{"compound": "Ta3Mo3N4", "space_group": "P4mm", "system": "+0.5% uniaxial strain along [110]", "method": "SevenNet-0 (machine-learned potential)", "energy relative to the unstrained cell [meV/atom]": 0.327, "uniaxial stress, positive in tension [GPa]": 1.765}
{"compound": "Na4TiP2O9", "space_group": "Cmme", "system": "+1% uniaxial strain along [001]", "method": "r²SCAN", "volume [Å³/atom]": 12.9}
{"compound": "Mg2ZrTiO6", "space_group": "P4/mmm", "system": "at p = 5 GPa", "method": "CHGNet 0.3.0 (machine-learned potential)", "lowest optical phonon at the zone centre (negative if imaginary) [cm⁻¹]": -324.1}
{"compound": "TaVO5", "space_group": "Pm", "method": "r²SCAN", "remark": "doubtful: it includes the strain energy of another functional's geometry", "energy of formation [eV/atom]": -2.69}
{"compound": "perovskite KMgF3", "space_group": "Pm-3m", "method": "HSE06@PBE", "calculated band gap [eV]": 9.56}
{"compound": "La2YAlO6", "space_group": "R-3", "method": "r²SCAN+rVV10", "calculated band gap [eV]": 4.83}
{"compound": "HgTe", "space_group": "F-43m", "method": "DFT-LDA", "volume [Å³/atom]": 33.7, "expt.": "volume 33.70 Å³/atom (diffraction)"}
{"compound": "Ge3Si3N8", "space_group": "Imm2", "system": "+1.5% biaxial strain in the (001) plane", "method": "DFT-LDA", "volume [Å³/atom]": 9.1}
{"compound": "RhIr3O8", "space_group": "Cmmm", "system": "+1% biaxial strain in the (001) plane", "method": "MACE-MPA-0 (machine-learned potential)", "energy relative to the unstrained cell [meV/atom]": 2.457, "mean in-plane stress, positive in tension [GPa]": 3.489}
{"compound": "ZB indium arsenide", "system": "under uniaxial strain of +2% in the [111] direction", "method": "GGA-PBEsol", "lattice constant a [Å]": 6.110, "density [g/cm³]": 5.527, "mean distance to the nearest neighbour [Å]": 2.641, "shortest distance from As to its first shell of neighbours [Å]": 2.641, "longest distance from As to its first shell of neighbours [Å]": 2.661, "mean transverse strain [%]": -0.464, "expt.": "unstrained InAs (cubic, F-43m): a = 6.058 Å; unstrained InAs (sphalerite, F-43m): density 5.66 g/cm³"}
{"compound": "matlockite-type calcium hydride bromide", "system": "under biaxial strain of +1% in the (001) plane", "method": "SevenNet-l3i5+D3(BJ) (machine-learned potential)", "energy relative to the unstrained cell [meV/atom]": 0.899, "mean in-plane stress, positive in tension [GPa]": 0.737}
{"compound": "dhcp aluminum", "system": "at p = 3 GPa", "method": "MEAM (force field)", "remark": "without LO-TO splitting", "top optical phonon [cm-1]": 332}
{"compound": "alpha-Al2O3", "space_group": "R-3c", "system": "-3.6% biaxial strain in the (0001) plane, other dimensions held", "method": "optB88-vdW", "hole mass (harmonic mean over directions) [m_e]": 1.284, "energy relative to the unstrained cell [meV/atom]": 43.73, "mean in-plane stress, positive in tension [GPa]": -23.80}
{"compound": "Li2HfWO6", "space_group": "C2", "system": "+0.8% uniaxial strain along [001]", "method": "CHGNet 0.3.0 (machine-learned potential)", "volume [Å³/atom]": 12.8}
{"compound": "PbPdCo2O4", "space_group": "P2/m", "method": "GGA-PBEsol", "mean distance from the Pd site to its 2 nearest neighbours [Å]": 2.176}
{"compound": "MgAl2", "space_group": "Fd-3m", "system": "under biaxial strain of +1.5% in the (001) plane", "method": "MACE-MPA-0 (machine-learned potential)", "remark": "without LO-TO splitting", "top optical phonon [cm-1]": 294}
{"compound": "WMoSe4", "space_group": "P-6m2", "system": "under biaxial strain of -1.6% in the (0001) plane", "method": "DFT-LDA", "calculated smallest direct gap [eV]": 1.565, "expt.": "unstrained WMoSe4 (alloy, P63/mmc): smallest direct gap 1.56 eV (optical absorption at room temperature)"}
{"compound": "Ni4ZnO5", "space_group": "Immm", "system": "under biaxial strain of -0.75% in the (001) plane", "method": "GGA-PBEsol", "remark": "doubtful", "net moment [μB/atom]": 0.48}
{"compound": "SnGe3Se4", "space_group": "Pm", "system": "+1% uniaxial strain along [100]", "method": "DFT-LDA", "remark": "doubtful", "mean electron mass [m_e]": 0.18}
{"compound": "ScFeGe", "space_group": "P-62m", "system": "NM calculation", "method": "GGA-PBE", "density of states within about 0.4 eV of the Fermi level [states/eV per atom]": 0.837}
{"compound": "Mg2ZnO3", "space_group": "Immm", "system": "under biaxial strain of -2% in the (010) plane", "method": "rigid-ion Morse (force field)", "energy relative to the unstrained cell [meV/atom]": 8.574, "mean in-plane stress, positive in tension [GPa]": -7.736}
{"compound": "Hg2SeTe", "space_group": "R3m", "system": "at 6 GPa", "method": "MACE-MPA-0 (machine-learned potential)", "remark": "without LO-TO splitting", "top optical phonon [cm-1]": 162}
{"compound": "Ga3ScO6", "space_group": "Cm", "system": "under biaxial strain of -1.2% in the (001) plane", "method": "GGA-PBE", "energy relative to the unstrained cell [meV/atom]": 2.818, "mean in-plane stress, positive in tension [GPa]": -3.359}
{"compound": "NaAuBr2", "space_group": "R-3m", "system": "at p = 0.5 GPa", "method": "r²SCAN", "remark": "doubtful", "lattice constant c [Å]": 19.24}